{"compound": "RuCoCuAl", "space_group": "P4mm, No. 99", "method": "DFT (PBEsol)", "calculated band gap [eV]": 0.0}
{"compound": "tungsten disulphide", "space_group": "P-6m2, No. 187", "system": "at p = 2 GPa", "method": "DSH", "calculated band gap [eV]": 1.6, "expt.": "WS2 (P-6m2): optical gap 2.02 eV (film, 1 layer, photoluminescence band centre)"}